Computed values

compound; space group; system; functional; remark; cell volume per atom [A^3/atom]; observed
zinc nitride (ZnN6); P2_1/c, no. 14; -; PET-OMAD-S+D3(BJ) (machine-learned potential); -; 13.3; -
Al5As3O3; Pmm2, no. 25; -; DFT-PBEsol; -; 19.2; -
Ti4Al intermetallic; I4/m, no. 87; -; HISS; -; 16.7; -
AlAs4In4P; Imm2, no. 44; uniaxial strain ∥ [100]: +1%; r2SCAN+D4; -; 26.6; -
copper bismuth fluoride (CuBi2F8); C2/m, no. 12; -; DFT-PBEsol; -; 14.1; -
CsAcSeTe; R3m; -; r2SCAN+D3(BJ)-ATM; -; 42.0; -
niobium antimonide (Nb3Sb); Pm-3n, no. 223; (110) plane strained biaxially by +2.4%; PET-MAD-S 1.6 (machine-learned potential); -; 19.1; unstrained Nb3Sb (Pm-3n): volume = 18.19 Å³/atom (diffraction)
S3Se2SnZn4; Imm2, no. 44; -; DFT-PBEsol; -; 18.2; -
Ni4SnSiO8; F-43m; at 8 GPa; DFT-PBEsol; -; 9.7; -
Ti2SnN; R-3m; -; PET-OMAD-S (machine-learned potential); -; 14.1; -
As3GaIn4Sb2; R3m, no. 160; (11-20) plane strained biaxially by +1.5%; SOGGA; -; 29.8; -
Ag3Sn intermetallic; Pmm2, no. 25; -; MS-B86bl; doubtful: it relaxed to a cell whose proportions differ from the given one's by over 8%; 18.8; Ag3Sn (Pmmn): volume = 18.49 Å³/atom (diffraction)
B2O6PbSn; R-3, no. 148; -; MACE-MPA-0 (machine-learned potential); -; 12.5; -
YSc2Al2N5; I4/mmm; -; DFT-HSE06; -; 11.1; -
eta-Ti3N2; R-3m; at 4.5 GPa; DFT-HSE06; -; 10.8; -
vanadium gallium tin carbide (V4GaSnC2); P-6m2, no. 187; -; DFT-PBEsol; -; 12.3; -
AgHgNaSeSiTe3; P1, no. 1; -; DFT (LDA); -; 27.9; -
beryllium zinc sulfide (BeZn3S4); I-42m, no. 121; -; MACE-MPA-0 (machine-learned potential); -; 18.6; -
GaBr2I; P-1; at 6 GPa; DFT (LDA); -; 25.2; -
AsB5N3P; Imm2, no. 44; at 4 gigapascals; DFT-PBEsol; -; 8.1; -
Mg2OS; Pmmn, no. 59; (001) plane strained biaxially by +0.8%; DFT-PBEsol; -; 13.9; -
Al2ClCuSe3; Cm, no. 8; -; DFT-r2SCAN; -; 24.1; -
CdZn3S3Se; R3m; -; DFT-PBEsol; -; 21.3; -
AlB2InN4; I-4, no. 82; -; DFT-PBEsol; -; 8.8; -
Ni2Ga2Al; P-3m1; -0.5% biaxial strain in the (0001) plane; DFT-HSE06; -; 13.4; -
CGe3Si6Sn2; Fmm2, no. 42; -; GFN1-xTB (tight binding); -; 22.4; -
TiRhCuGa intermetallic; F-43m, no. 216; -; DFT-r2SCAN; -; 13.8; -
SrAgAsO4; Cmcm; -; DFT-HSE06; -; 15.3; -
Br3CaClInTl; Cm, no. 8; -; DFT-PBEsol; -; 32.8; -
magnesium zinc selenide (MgZn2Se3); Imm2, no. 44; -; r2SCAN+D3(BJ)-ATM; -; 23.6; -
AlSb; F-43m; -; DFT (LDA); -; 28.8; volume = 28.86 Å³/atom (diffraction)
BGaP2; R3m, no. 160; (10-10) plane strained biaxially by +0.5%; DFT-r2SCAN; -; 15.9; -